Compound & Symmetry & Method & Bulk modulus [GPa] & experimental value \\
\hline
monoclinic Ru3NiP8 & P2/m & r²SCAN & 183 & - \\
monoclinic LiN3 & C2/m & r²SCAN & 40 & bulk modulus 19.1 GPa (equation of state) \\
tetragonal CuThAsO & P4/nmm & r²SCAN & 134 & - \\
rhombohedral Ru & R-3m & r²SCAN & 336 & Ru (P63/mmc): bulk modulus 320.8 GPa (300 K) \\
orthorhombic ZnTe2O5 & Pbcn & r²SCAN & 71 & - \\
orthorhombic Cu4HfSc2Si4 & Immm & r²SCAN & 141 & - \\
tetragonal Fe5CaSr4O15 & P4/m & r2SCAN+U & 166 & - \\
monoclinic Pt2Rh3Ti4 & C2/m & r²SCAN & 195 & - \\
La4GeSe3 & I4/mmm & r2SCAN+rVV10 & 71 & - \\
tetragonal MoO3 & P4/nmm & r²SCAN & 107 & - \\
YIn2 & I41/amd & r²SCAN & 60 & - \\
hexagonal SnSc4C2Sb & P-6m2 & r²SCAN & 103 & - \\
hexagonal Ni2CaSi & P63/mmc & r²SCAN & 89 & - \\
tetragonal NbNdNaKO5 & P4/nmm & r²SCAN & 83 & - \\
Hf2RhAl3 & P63/mmc & r²SCAN & 150 & - \\
Sc2ZnIn3 & Fmmm & r²SCAN & 75 & - \\
orthorhombic NbHf2C3 & Immm & r²SCAN & 269 & - \\
tetragonal Cr5V4Nb & P4/mmm & r²SCAN & 140 & - \\
orthorhombic Ni2Mg5La & Immm & r²SCAN & 54 & - \\
tetragonal InWHf2 & P4/mmm & r²SCAN & 139 & - \\
hexagonal ScS & P63/mmc & r²SCAN & 105 & - \\
monoclinic C5H11MnNO6 & Cc & r2SCAN+U+rVV10 & 26 & - \\
Ti4C2BiAs & P-6m2 & r²SCAN & 145 & - \\
MgZn3S4 & Pm & r²SCAN & 73 & - \\